Computed values

With the RPA on the volume (on r²SCAN's orbitals), we obtain for orthorhombic Ti3Se (space group Cmcm, no. 63) a RPA equilibrium volume of 16.42 Å^3/atom.
With the RPA on the volume (on r²SCAN's orbitals), we obtain for CsCl-type LiAg a RPA equilibrium volume of 15.48 Å^3/atom. Experiment gives LiAg (Pm-3m) a volume of 15.90 Å³/atom (diffraction).